First-principles data

PET-OMAD-S (machine-learned potential) predicts that BST50 (P4mm) ([100] axis strained uniaxially by +2.4%) has a volume of 12.4 Å³ per atom.

Stillinger-Weber (force field) gives Cd3ZnTe2Se2 (Pm) a volume of 29.4 Å³ per atom.

PET-OMat-S+D3(BJ) (machine-learned potential) gives beta-silicon nitride (P63/m) a volume of 10.4 Å³ per atom. In the lab, it shows a volume of 10.40 Å³/atom (295 K, diffraction).

r²SCAN predicts that MgZnSe2 (Cm) has a volume of 24.5 Å³ per atom.

GGA-PBE gives In2Sc5AlN8 (P3m1) a volume of 14.4 Å³ per atom.

GGA-PBE gives Ga3AlAsSb3 (P3m1) a volume of 28.5 Å³ per atom.

rev-vdW-DF2 gives SnGe4SSe4 (C2/m) (biaxially strained by +0.5% in the (001) plane) a volume of 23.8 Å³ per atom.

GGA-PBE predicts that Hf2PtNiSi2 (P21/m) has a volume of 15.5 Å³ per atom.

GGA-PBEsol gives Na2CoGeO4 (Pmn21) (nonmagnetic calculation) a volume of 13.0 Å³ per atom. When Na2CoGeO4 (Pc) is measured, the volume is 13.38 Å³/atom (diffraction).

GGA-PBE predicts that ScNbGe2 (Pmn21) has a volume of 17.8 Å³ per atom.

PET-MAD-S 1.6+D3(BJ) (machine-learned potential) predicts that Zn5SSe4 (R3m) (biaxially strained by +0.5% in the (0001) plane) has a volume of 21.8 Å³ per atom.

r²SCAN predicts that palladium (Fm-3m) has a volume of 15.1 Å³ per atom. Experimentally, Pd (Fm-3m) has a volume of 14.71 Å³/atom (diffraction).

rev-vdW-DF2 gives Hf2Si3C5 (R3m) a volume of 12.5 Å³ per atom.

PET-OMAD-S+D3(BJ) (machine-learned potential) predicts that BaTiO3 (Amm2) (+2% biaxial strain in the (010) plane) has a volume of 12.8 Å³ per atom. In the lab, unstrained BaTiO3 (Amm2) shows a volume of 12.87 Å³/atom (diffraction).

PET-OMat-S (machine-learned potential) gives TiTaNb2N4 (P4/mmm) (pressurized to 6 GPa) a volume of 10.5 Å³ per atom.

rev-vdW-DF2 gives PbZnS2 (P-6m2) (pressurized to 1.5 GPa) a volume of 26.3 Å³ per atom.

CHGNet 0.3.0+D3(BJ) (machine-learned potential) gives AlN (F-43m) (-2% uniaxial strain along [001]) a volume of 10.4 Å³ per atom. When unstrained AlN (P63mc) is measured, the volume is 10.43 Å³/atom (diffraction).

rigid-ion Morse (force field) predicts that SrCu2O2 (I41/amd) (-2% biaxial strain in the (110) plane) (remark: doubtful: it relaxed to a cell whose proportions differ from the given one's by over 8%) has a volume of 13.5 Å³ per atom.

PET-OMat-S (machine-learned potential) gives Al2PAs (Cm) a volume of 22.2 Å³ per atom.

GGA-PBE gives CoPt3Ge4 (Pm) (+2.25% biaxial strain in the (001) plane) a volume of 16.2 Å³ per atom.

PET-OMat-S (machine-learned potential) gives CrVO4-type PVO4 (Cmcm) a volume of 11.3 Å³ per atom. In experiments on it, the volume is 10.65 Å³/atom (diffraction).

PET-OMat-S+D3(BJ) (machine-learned potential) predicts that Mg3H4Se5 (P-3m1) (pressurized to 4 GPa) has a volume of 16.2 Å³ per atom.

r²SCAN predicts that MgCdS2 (P3m1) ([1-100] axis strained uniaxially by -1%) has a volume of 23.9 Å³ per atom.

r²SCAN gives ZnIn5 (R32) (biaxially strained by -0.5% in the (0001) plane) a volume of 24.6 Å³ per atom.

GGA-PBEsol gives niobium pentoxide (I4/mmm) a volume of 19.3 Å³ per atom. In experiments on Nb2O5 (C2/c), the volume is 11.91 Å³/atom (diffraction).

PET-OMat-S (machine-learned potential) predicts that InAu3O2 (Pmma) ([001] axis strained uniaxially by +2.25%) has a volume of 19.9 Å³ per atom.

EAM (force field) predicts that TiMoAl6 (P4/mmm) ([001] axis strained uniaxially by -1%) (remark: doubtful: it relaxed to a cell whose proportions differ from the given one's by over 8%) has a volume of 17.0 Å³ per atom.

LDA predicts that PdNiGe2 (P21/m) ([010] axis strained uniaxially by -0.75%) has a volume of 14.3 Å³ per atom.

MACE-MPA-0 (machine-learned potential) gives NbPtS2Se2 (Imm2) a volume of 21.7 Å³ per atom.

PET-OMAD-S (machine-learned potential) gives antifluorite lithium telluride ([001] axis strained uniaxially by -1.5%) a volume of 22.2 Å³ per atom. When unstrained Li2Te (Fm-3m) is measured, the volume is 22.93 Å³/atom (diffraction).

LDA predicts that PtNi6CuAl8 (Pmmm) ([001] axis strained uniaxially by -0.5%) has a volume of 11.9 Å³ per atom.

GGA-PBEsol gives Ba2LaCu2TaO8 (P4/mmm) a volume of 13.3 Å³ per atom. Experimentally, it has a volume of 13.55 Å³/atom (diffraction).